Simulation summary

## Fe4LaP12 in Im-3, #204, wavelength: 633, thickness: 10
r2SCAN results
yellowness b*: 0.0
chroma C*: 1
share of sunlight that a flat surface absorbs: 57 %
transmittance of daylight through a film 10 nm thick: 22 %
width of the hyperbolic range of photon energy: 0.00 eV
contrast of the reflectance between polarisations at 633 nm: 0 points

## InAuO2 in R-3m, #166
r2SCAN results
density: 9.68 g/cm³
energy above competing phases: 26 meV/atom
cohesive energy: 4.05 eV/atom

## ordered NiTa0.25Nb0.75SbO6 in P2, #3, gap: HSE06, wavelength: 193, period: 100, width: 30, height: 150
Meep, on r2SCAN+U with the gap of HSE06 results
wire grid's extinction ratio at 193 nm: 43.6 dB
wire grid's transmittance at 193 nm: 27 %

## ε-gallium selenide
r2SCAN+rVV10 results
shear modulus: 20 GPa
Young's modulus: 49 GPa

## Ru2MgO8 in P1, #1
r2SCAN+rVV10 results
energy of formation: -1.06 eV/atom

## AuBr in P42/ncm
Meep, on r2SCAN with the gap of HSE06 results
wire-grid extinction ratio at 193 nm: 23.8 dB
wire-grid transmittance at 193 nm: 28 %

## GaNb2Ta in P4_2/mmc, #131
PBEsol results
net moment: 0.00 μB/atom

## TiPt2CuO7 in P-1, #2
r2SCAN+U results
largest atomic moment: 0.68 μB
magnetisation: 0.00 T
lead of parallel spins over the best other order: -1 meV per magnetic atom

## magnesium germanium nitride (MgGeN2) in I-42d, #122
HSE06 results
calculated band gap: 4.00 eV
observed: MgGeN2 (Pna21): band gap = 4.28 eV (film, optical transmittance)

## Zn2La in P6_3/mmc, #194
r2SCAN results
net moment: 0.00 μB/atom

## GaZnScCaAs2O2 in R3m, #160, carriers: electrons
HSE06 results
electron mass in HSE06, in the lightest direction: 0.32 mₑ
electron mass in HSE06, in the heaviest direction: 3.48 mₑ
assured density-of-states mass of the electrons in HSE06: 1.65 mₑ
complexity factor of the electrons in HSE06: 7
assured complexity factor of the electrons in HSE06: 7
least vertical distance from the electrons' band to the next, near its edge, in HSE06: 0.74 eV

## InZnMg3AsSe4(11-26) slab in R3m, #160
r2SCAN results
remark: may be polar
surface energy: 0.72 J/m2

## Al3Mg4O in R-3m, #166
r2SCAN results
volume: 16.5 Å³/atom

## PdBaF4 in P4_2/mmc, #131, element: F
an NMR calculation (GIPAW in r2SCAN-L) results
span of ¹⁹F's shielding: 488 ppm

## Zn5V3Nb2Ti2 in P-6m2, #187
PBEsol with the coupling to phonons results
Sommerfeld coefficient γ: 30.87 mJ/(mol K²)

## NiLaSrO4(1 0 1) slab in I4mm, #107
r2SCAN results
surface energy: 1.21 J/m2

## chalcopyrite cadmium silicon arsenide
r2SCAN+rVV10 results
density: 5.09 g/cm³
energy above competing phases: -49 meV/atom
cohesive energy: 3.26 eV/atom
observed: density = 5.12 g/cm³ (chalcopyrite, 298 K, X-ray)

## YLuO2S in P3m1, #156
r2SCAN results
density: 6.85 g/cm³
energy above competing phases: 4 meV/atom
cohesive energy: 6.90 eV/atom

## Lu3B3N in P-3m1, #164, spin-orbit: if heavy
the Boltzmann equation for a metal (r2SCAN, scaled by Ziman's formula, with PBEsol's spin-orbit correction) results
phonon-limited resistivity at 77 K by Ziman's formula in r2SCAN, with any correction for spin-orbit coupling: 1.99 μΩ cm

## Hf4N3Se2 in R-3m
r2SCAN results
net moment: 0.00 μB/atom

## MoIn6O12(0001) slab in R-3, #148
r2SCAN results
surface energy: 0.72 J/m2

## Al2Ga4SrBa3O12Te in Cm, #8, temperature: 300
HSE06 results
lattice thermal conductivity along c at 300 K by the Boltzmann equation in HSE06: 1.12 W/(m K)

## hexagonal Sb2Te in P-3m1
r2SCAN results
spin polarisation of the current, negative for the minority spin: 0.00 %
lowest plasma frequency of any direction: 0.89 eV
highest plasma frequency of any direction: 1.57 eV
resistivity times mean free path: 181.2 10⁻¹⁶ Ω m²
resistivity times mean free path, along the best axis: 141.8 10⁻¹⁶ Ω m²
resistivity times mean free path, along the worst axis: 407.1 10⁻¹⁶ Ω m²

## ordered CdTe0.875Se0.125(3 3 1) slab in F-43m, #216
r2SCAN+rVV10 results
surface energy: 0.47 J/m2